| formula | space group | case | theory | remark | result | observed |
|---|---|---|---|---|---|---|
| rhombohedral ULi6O6 (10-11) | R-3m, #166 | 5.2 Å thin film | DFT (r2SCAN) | - | electron affinity 2.5 eV | - |
| rhombohedral Eu2PI | R-3m, #166 | neutral Eu vacancy defect (v_Eu), simulation box of 28 atoms | DFT (r2SCAN) | doubtful: the average over energy may be far from the value at the Fermi level itself, and can even change the other way | density of states within about 0.4 eV of the Fermi level 3.290 states/eV per atom | - |
| hexagonal AlAuHf | P6_3/mmc, #194 | neutral Hf vacancy defect (v_Hf), simulation box of 36 atoms | BEEF-vdW | - | density of states within about 0.4 eV of the Fermi level 0.567 states/eV per atom | - |
| Ru2Rh2NiAl5 | - | (110) film, about 8 Å thick | DFT (r2SCAN) | - | density of states within about 0.2 eV of the Fermi level 0.443 states/eV per atom | - |
| hexagonal LiKS (11-20) | P6_3/mmc, #194 | 6.2 Å thin film | DFT (PBEsol) | - | surface energy 0.5 J/m² | - |
| Pd2Pt6In | Imm2 | - | DFT (PBEsol) | - | density of states within about 0.4 eV of the Fermi level 0.997 states/eV per atom; shear modulus (Hill average) 72.36 GPa; Young's modulus (Hill average) 197.5 GPa; highest zone-centre vibration of the computed cell 197.5 cm⁻¹; energy of mixing from Pt8In and Pd8In in the I4/mmm structure -23.53 meV/atom; Poisson's ratio (Hill average) 0.365 | - |
| monoclinic TiRbSe2 (001) | C2/c, #15 | 8.3 Å thin film | DFT (PBEsol) | - | net magnetic moment 0.2 μB per atom | - |
| tetragonal Cu2BeSiS4 | I-42m, #121 | - | RS-DDH | - | calculated widest gap near the Fermi level 2.770 eV; calculated gap between filled and empty levels 2.770 eV | - |
| rhombohedral Zn6NiIrBa2 (11-20) | R-3m, #166 | 13.2 Å thin film | r²SCAN+rVV10 | - | work function 3.3 eV | - |
| hexagonal HCoOCl (11-20) | P6_3mc, #186 | 6.6 Å thin film | SevenNet-0 (machine-learned potential) | - | surface energy 0.3 J/m² | - |
| tetragonal AgDySb2 | P4/nmm, #129 | - | SevenNet-0 (machine-learned potential) | - | volume 25 Å³ per atom | volume 23.78 Å³/atom (diffraction) |
| Y4RuCu2Zn | R-3m | (11-20) surface, 4.9 Å film | MACE-MPA-0 (machine-learned potential) | - | surface energy 0.8 J/m² | - |
| triclinic SnNi8As2 | P-1, #2 | - | DFT (PBEsol) | - | bulk modulus 189 GPa | - |
| ZrNbO4F | C2/m | - | MACE-MPA-0 (machine-learned potential) | - | highest zone-centre vibration of the computed cell 918.8 cm⁻¹ | - |
| tetragonal Li2La3Sr | P4/mmm, #123 | - | PET-OMat-S (machine-learned potential) | - | volume 34 Å³ per atom | - |
| NbIr | Pmma | Fe substituting for Nb (site 2 of 2), 1 in 12 | DFT (r2SCAN) | doubtful | net spin moment of the cell 2.088 μB | - |
| monoclinic GaCsS3 | P2_1/c, #14 | Sn-on-Ga substitution (Sn_Ga), sublattice concentration 1/8 | DD-PBE0 | - | calculated gap between filled and empty levels 1.943 eV; net spin moment of the cell 1 μB; largest spin moment on one atom 0.193 μB | - |
| Mg5Rh4In | P4/mmm | (110) surface, 4.4 Å film | DFT (PBEsol) | - | surface energy 1.4 J/m² | - |
| tetragonal Pt9YMg2 | P4/mmm, #123 | Cd-on-Mg substitution (Cd_Mg), sublattice concentration 1/4 | DFT (r2SCAN) | - | substitution energy 1.5 eV | - |
| orthorhombic Pb2CaTe3 (010) | Immm, #71 | 12.8 Å thin film | DFT (PBEsol) | - | ionization potential 4.5 eV | - |
| monoclinic ZnHgBe2Se4 (010) | Cm, #8 | 5.8 Å thin film | PBEsol+D3(BJ) | - | ionization potential 5.8 eV | - |
| Co6BGe2 | P-62m | - | DFT (r2SCAN) | doubtful | formation energy 0.0 eV per atom | - |
| LiBr | F-43m | Te substituting for Br, 1 in 27 | hybrid DFT (HSE06) | - | substitution energy 3.3 eV | - |
| hexagonal Cs3PoSe | P-6, #174 | Sb-on-Po substitution (Sb_Po) (site 2 of 2), sublattice concentration 1/6 | TASK | - | net spin moment of the cell 0.989 μB; largest spin moment on one atom 0.305 μB | - |
| RbBeF3 | P212121 | (001) surface, 18.8 Å film | DFT (r2SCAN) | - | calculated band gap 7.5 eV | - |
| Ta2MoMn | P4/mmm | (110) surface, 4.4 Å film | DFT (r2SCAN) | - | density of states within about 0.2 eV of the Fermi level 0.887 states/eV per atom; spin polarisation near the Fermi level -41.02 %; largest spin moment on one atom 3.243 μB | - |
| Cd2STe | R3m | (11-20) surface, 8.7 Å film | LAK | - | calculated smallest direct gap 1.903 eV | - |
| monoclinic Co4Ru2Ni2Si3Ge | Pm, #6 | - | DFT (r2SCAN) | - | volume 12 Å³ per atom | - |
| rhombohedral YKTe2 | R-3m, #166 | I-on-Te substitution (I_Te), sublattice concentration 1/14 | DFT (PBEsol) | - | substitution energy 0.2 eV | - |
| AgRu2Y4 | - | thin (0001)-oriented layer, thickness: approx. 8 Å, indexing: ordered cell, substitution: Gd for outermost Y | DFT (r2SCAN) | - | work function 2.5 eV | - |
| LuPd2Si | Pnma | (100) surface, 10.7 Å film | hybrid DFT (HSE06) | - | density of states within about 0.2 eV of the Fermi level 0.362 states/eV per atom | - |
| rhombohedral Al3CuIr2Ru2 (11-20) | R-3m, #166 | 8.4 Å thin film | DFT (PBEsol) | - | density of states within about 0.2 eV of the Fermi level 0.913 states/eV per atom | - |